1. monoclinic Sn4Se3SC4N4F4 (space group Pm), +1.5% (001) biaxial strain: SCAN calculated E_gap 2.7 eV
2. Nb3Mn5Co3Ga (space group P3m1): PET-OMat-S (machine-learned potential) elastic stiffness coefficient c44 65.46 GPa, Poisson's ratio (Hill) 0.319, polycrystalline longitudinal sound velocity 5.801 km s⁻¹, polycrystalline shear wave velocity 2.994 km s⁻¹, Debye temperature ΘD from the average sound velocity 426.7 K
3. tetragonal SrCuAsF (space group P4/nmm): TM (remark: doubtful: it includes the strain energy of another functional's geometry) enthalpy of formation -1.8 eV per atom
4. tetragonal Ga2BiSb (space group P-4m2), P-4m2 chemical order, 17% hetero-pairs: PBEsol enthalpy of formation 0.0 eV per atom
5. monoclinic La4PdO7 (space group C2/m): HSE06 minimum first-shell coordination distance d_min of Pd 2.021 Å, distance from Pd to its farthest first-shell neighbor 2.023 Å
6. triclinic Hg2Zn3Se2STe2 (space group P1), P1 chemical order, 59% hetero-pairs: SCAN+rVV10 calculated E_gap 0.2 eV
7. orthorhombic Mn2Fe3Pt2Ni (space group Pmm2), at 3 gigapascals: HSE06 (remark: not the ground state; doubtful: it relaxed to a cell whose proportions differ from the given one's by over 8%) D(E) averaged from about 0.2 eV below to about 0.2 eV above EF 0.228 states/eV per atom, DOS spin polarization near EF -9.76 %, maximum local spin moment 4.202 Bohr magnetons
8. beta-silver gallium oxide, +0.5% (100) biaxial strain: PET-OMat-S (machine-learned potential) cell volume per atom 14 Å³ per atom; vs experiment: unstrained AgGaO2 (Pna21): volume = 13.59 Å³/atom (293 K, diffraction)
9. monoclinic Mg2Ru2Ga3 (space group C2/m): PBEsol enthalpy of formation -0.2 eV per atom
10. monoclinic Ga4N2PAs (space group Cm): MACE-MPA-0 (machine-learned potential) cell volume per atom 17 Å³ per atom
11. rhombohedral Pb2Hg2SeTe3 (space group R-3m): PET-MAD-S 1.6 (machine-learned potential) elastic stiffness coefficient c11 53.35 GPa, elastic stiffness coefficient c12 44.35 GPa, elastic stiffness coefficient c13 35.75 GPa, elastic stiffness coefficient c33 66.11 GPa, elastic stiffness coefficient c44 6.14 GPa
12. BeCu2SnSe4 (space group Fmm2): HSE06 (remark: doubtful: it includes the strain energy of another functional's geometry) configurational energy (I-4 ordering taken as zero) 16.81 meV atom⁻¹
13. orthorhombic K3TaSeTe3 (space group Cmc21), Cm chemical order, 39% hetero-pairs: PBE0 (remark: doubtful: it includes the strain energy of another functional's geometry) configurational energy (R3m ordering taken as zero) 2.090 meV atom⁻¹
14. rhombohedral MgCd2ZnTe4 (space group R3m), R3m chemical order, 20% hetero-pairs: HSE06 crystallographic density Dx 5.143 g/cm^3, average nearest-neighbor distance ⟨dNN⟩ 2.761 Å, lattice constant a 4.544 Å, lattice parameter c 89.36 Å
15. trigonal SnGe2STe2 (space group P-3m1), at 2 gigapascals: r2SCAN lattice constant a 4.130 Å, lattice parameter c 10.14 Å, crystallographic density Dx 6.114 g/cm^3, average nearest-neighbor distance ⟨dNN⟩ 2.871 Å, minimum first-shell coordination distance d_min of Sn 3.103 Å, distance from Sn to its farthest first-shell neighbor 3.103 Å
16. orthorhombic Tl2AgSb (space group Amm2): PBEsol enthalpy of formation 0.1 eV per atom